Simulation summary

| compound | symmetry | case | theory | result | observed |
|---|---|---|---|---|---|
| Mo2CF2 | No. 164 | - | DD-RSH-CAM with spin-orbit coupling | computed band gap 0.57 eV | - |
| LiBaH3 | Pm-3m | - | r²SCAN, without spin-orbit coupling, averaged at 300 K | average hole effective mass 0.42 m₀ | - |
| RbBrClF | No. 8 | - | r²SCAN+rVV10 | max. Brillouin FOM (n⁷p²/ρv) 1293.6 10⁻⁹ m² s/kg | - |
| Mg9NiCu8Sn9 | P31m | - | GGA-PBEsol | formation energy per atom -0.20 eV atom⁻¹ | - |
| Ag3O | P63/mcm | - | r²SCAN | magnetic moment per atom 0.00 μ_B/atom | - |
| Tl2CaSnTe4 | No. 121 | - | r²SCAN+rVV10 | magnetic moment per atom 0.00 μ_B/atom | - |
| ScZr2N | No. 194 | - | r²SCAN | density 5.43 g/cm3; cohesion energy 6.01 eV atom⁻¹; D(EF) 0.958 per eV per atom | - |
| Li2PbGeS4 | No. 121 | - | r²SCAN | mh* along the heaviest direction 0.93 m₀; energy separation between the highest and second-highest valence bands at the VBM k-point 0.81 eV; smallest vertical gap to the next band up among states near the conduction band edge 0.28 eV; minimum splitting between the top two valence bands near the VBM 0.20 eV; max(me*, mh*) over all directions 0.93 m₀ | - |
| Hg3Po2Cl2 | No. 199 | - | r²SCAN+rVV10 | formation energy per atom -0.49 eV atom⁻¹ | - |
| BiSbIBr | No. 12 | - | r²SCAN+D4 | average volume per atom 37.4 Å³/atom | - |
| Li2Ca(SO4)2 | No. 15 | - | HSE06 | computed smallest direct gap 8.05 eV | - |
| Li4IrH3 | No. 164 | - | r²SCAN | formation energy per atom -0.38 eV atom⁻¹ | - |
| MgAl3Te4I | No. 160 | - | r²SCAN+rVV10 | formation energy per atom -0.65 eV atom⁻¹ | - |
| CsGaSiTe4 | No. 82 | - | r²SCAN | density 4.39 g/cm3; cohesion energy 3.04 eV atom⁻¹ | - |
| Sr5Ge3 | No. 140 | - | r²SCAN | average volume per atom 32.9 Å³/atom | volume 32.61 Å³/atom (298 K, diffraction) |
| RbAlSn | No. 129 | - | GGA-PBEsol | electrical resistivity of a square nanowire 8 nm wide at room temperature 61.6 μΩ cm | - |
| Li3(N3)Cl2 | No. 12 | compare: mixture | LDA | LDA equilibrium volume 12.83 Å³/atom; E_form calculated within the LDA -1.198 eV atom⁻¹ | - |
| RuPSe | No. 14 | - | HSE06 | computed band gap 2.03 eV | - |
| Ca2OsH6 | No. 225 | gap: G0W0 | the Bethe-Salpeter equation (on r²SCAN's bands) | lowest singlet exciton binding energy from the Bethe–Salpeter equation 0.817 eV; ΔEST 165.5 meV | - |
| TiOF | P21/c | - | r²SCAN+rVV10 | average volume per atom 11.4 Å³/atom | - |
| CaGa2Ge2O8 | No. 2 | - | r²SCAN | r2SCAN electronic dielectric constant 3.27 | - |
| Ca2ScSbO6 | No. 225 | - | r²SCAN, of the electrons alone, at long wavelengths | birefringence Δn 0.000; refr. index 1.960 | - |
| Li2ZrP2 | P-3m1 | temperature: 600 | scattering in proportion to the density of states in r²SCAN with spin-orbit coupling | thermopower of the undoped material at 600 K with DOS-proportional scattering 47 μV K⁻¹ | - |
| cubic Ag2O | Pn-3m | - | r²SCAN, averaged at 300 K | average hole effective mass 1.13 m₀ | - |
| Li2NbSbO6 | No. 146 | - | r²SCAN | computed band gap 3.64 eV | - |
| NaMgF3 | No. 127 | - | r²SCAN | optical dielectric constant 1.89; frequency of the lowest-lying optical mode 48 1/cm; highest phonon frequency at Γ with the non-analytical term correction 641 1/cm; in-phase vibration frequency of Na and its periodic replicas 155 1/cm | - |
| Ca2Al7Si | No. 99 | - | r²SCAN | density 2.40 g/cm3; formation energy with respect to competing phases 29 meV/atom; cohesion energy 3.62 eV atom⁻¹; D(EF) 0.35 per eV per atom | - |
| NaHoIn6 | P4/mmm | - | r²SCAN | density 7.34 g/cm3; D(EF) 0.378 per eV per atom | - |
| LiPtH | P4/mmm | - | r²SCAN | density 11.61 g/cm3; cohesion energy 3.68 eV atom⁻¹; D(EF) 0.203 per eV per atom | - |
| SiB3N3H4 | No. 14 | - | r²SCAN+rVV10 | density 1.52 g/cm3; formation energy with respect to competing phases 8 meV/atom; cohesion energy 5.08 eV atom⁻¹ | - |
| ThCl | R-3m | - | r²SCAN | average volume per atom 32.6 Å³/atom | - |
| LaPd2Al2 | No. 139 | - | r²SCAN | density 6.73 g/cm3; cohesion energy 4.69 eV atom⁻¹; D(EF) 0.689 per eV per atom | - |